Computed values

With DFT-LDA, we obtain for WSiC2 (P3m1) a density of states within about 0.2 eV of the Fermi level of 0.269 states/eV per atom and a mean Fermi velocity of 4.552 10⁵ m/s.
With GGA-PBE, we obtain for a (11-20) slab of PdBi (P6_3/mmc) (t_film = 8.5 Å) (remark: doubtful) a density of states within about 0.2 eV of the Fermi level of 0.569 states/eV per atom.
Calculations on the (110) surface of B19 TiAu (Pmma) (7.3 Å film) with GGA-PBE yield a density of states within about 0.2 eV of the Fermi level of 1.014 states/eV per atom, a spin polarisation near the Fermi level of 30.25 % and a largest spin moment on one atom of 0.783 μB.
With DFT-LDA, we obtain for a (11-20) slab of IrAl (R-3m) (t_film = 7.0 Å) (remark: doubtful) a density of states within about 0.2 eV of the Fermi level of 0.667 states/eV per atom.
Calculations on TiVO4 (Cmmm) with GGA-PBE yield a density of states within about 0.2 eV of the Fermi level of 0.488 states/eV per atom, a spin polarisation near the Fermi level of 99.63 % and a largest spin moment on one atom of 0.953 μB.
With GGA-PBEsol, we obtain for a (11-20) slab of Sn2CuPt (P-3m1) (t_film = 4.1 Å) a density of states within about 0.2 eV of the Fermi level of 0.389 states/eV per atom.
With GGA-PBE, we obtain for a (010) slab of CoFeB (Ima2) (t_film = 7.6 Å) a density of states within about 0.2 eV of the Fermi level of 0.847 states/eV per atom, a spin polarisation near the Fermi level of -46.09 % and a largest spin moment on one atom of 2.572 μB.
Calculations on YLa (P3m1) with vdW-DF2 yield a density of states within about 0.2 eV of the Fermi level of 1.539 states/eV per atom and a mean Fermi velocity of 2.306 10⁵ m/s.
With GGA-PBE, we obtain for the (11-20) surface of YTe (P63/mmc) (6.4 Å film) a density of states within about 0.2 eV of the Fermi level of 0.816 states/eV per atom.
With r²SCAN, we obtain for a (010) slab of Sn8AuPd (C222) (t_film = 17.7 Å) a density of states within about 0.2 eV of the Fermi level of 0.424 states/eV per atom.
With GGA-PBE, we obtain for BaMn2P2 (I4/mmm) a density of states within about 0.2 eV of the Fermi level of 0.625 states/eV per atom, a spin polarisation near the Fermi level of -37.82 % and a largest spin moment on one atom of 1.574 μB. In experiments on it, the ordered moment is 4.2 μB (ThCr2Si2-type tetragonal, powder, for Mn, neutron diffraction).
With GGA-PBE, we obtain for the (11-20) surface of ZrMoN2 (P-6m2) (7.3 Å film) a density of states within about 0.2 eV of the Fermi level of 0.441 states/eV per atom.
Calculations on fcc gold with DFT-LDA yield a density of states within about 0.2 eV of the Fermi level of 0.298 states/eV per atom and a mean Fermi velocity of 13.06 10⁵ m/s.
Calculations on a (100) slab of AlNaGe (P4/nmm) (t_film = 10.4 Å) with GGA-PBEsol yield a density of states within about 0.2 eV of the Fermi level of 0.182 states/eV per atom.
Calculations on the (010) surface of WGeSi (Cmcm) (8.1 Å film) with GGA-PBE yield a density of states within about 0.2 eV of the Fermi level of 0.601 states/eV per atom.
With DFT-LDA, we obtain for a (11-20) slab of VSiC2 (P3m1) (t_film = 4.7 Å) a density of states within about 0.2 eV of the Fermi level of 0.402 states/eV per atom.
With GGA-PBEsol, we obtain for a (100) slab of NiCoSi4 (P4/nmm) (t_film = 5.6 Å) a density of states within about 0.2 eV of the Fermi level of 0.459 states/eV per atom.
Calculations on WVSi4 (Cmmm) with vdW-DF-cx yield a density of states within about 0.2 eV of the Fermi level of 0.328 states/eV per atom.
Calculations on hexagonal close-packed ruthenium with GGA-PBE yield a density of states within about 0.2 eV of the Fermi level of 0.841 states/eV per atom.
Calculations on Pt2STe (R3m) with PBE+D3(BJ) yield a density of states within about 0.2 eV of the Fermi level of 0.530 states/eV per atom and a mean Fermi velocity of 6.528 10⁵ m/s.
Calculations on a (110) slab of CsCl-type ruthenium monosilicide (Pm-3m) (t_film = 6.2 Å) with GGA-PBEsol yield a density of states within about 0.2 eV of the Fermi level of 0.525 states/eV per atom.
Calculations on a (110) slab of SnAuLu (F-43m) (t_film = 9.3 Å) with r2SCAN+D3(BJ) yield a density of states within about 0.2 eV of the Fermi level of 0.351 states/eV per atom.
With GGA-PBE, we obtain for Ni2PtFe (Pmmm) a density of states within about 0.2 eV of the Fermi level of 1.018 states/eV per atom, a mean Fermi velocity of 2.777 10⁵ m/s, a spin polarisation near the Fermi level of -53.14 % and a largest spin moment on one atom of 2.807 μB.
Calculations on the (111) surface of Li3As (Pm-3m) (9.1 Å film) with GGA-PBE yield a density of states within about 0.2 eV of the Fermi level of 0.401 states/eV per atom.
With optB86b-vdW, we obtain for a (001) slab of Ru2Si (Pnma) (t_film = 14.8 Å) a density of states within about 0.2 eV of the Fermi level of 0.844 states/eV per atom.
Calculations on a (11-20) slab of Cu2Au (P-3m1) (t_film = 5.4 Å) with GGA-PBE yield a density of states within about 0.2 eV of the Fermi level of 0.390 states/eV per atom.
Calculations on an atomically thin sheet of WNbTe4 (Cm) (4-layer slab) with r²SCAN yield a density of states within about 0.2 eV of the Fermi level of 0.450 states/eV per atom.
With vdW-DF-C09, we obtain for a (110) slab of GaAgAuCo (P4mm) (t_film = 8.2 Å) a density of states within about 0.2 eV of the Fermi level of 0.768 states/eV per atom.
With DFT-LDA, we obtain for a sheet of HfTiS2Se2 (P2/m) (2 layers) a density of states within about 0.2 eV of the Fermi level of 0.136 states/eV per atom.
With GGA-PBEsol, we obtain for a thin (010)-oriented layer of NiPdSi2 (about 11 Å thick, orientation given in the ordered crystal's axes, with tin in place of the outermost silicon) a density of states within about 0.2 eV of the Fermi level of 0.391 states/eV per atom.
Calculations on a (010) slab of WHfO4 (Cmmm) (t_film = 3.5 Å) with DFT-LDA yield a density of states within about 0.2 eV of the Fermi level of 0.518 states/eV per atom.
Calculations on a (11-20) slab of Al4CuRu (R-3m) (t_film = 6.1 Å) with GGA-PBE yield a density of states within about 0.2 eV of the Fermi level of 0.632 states/eV per atom.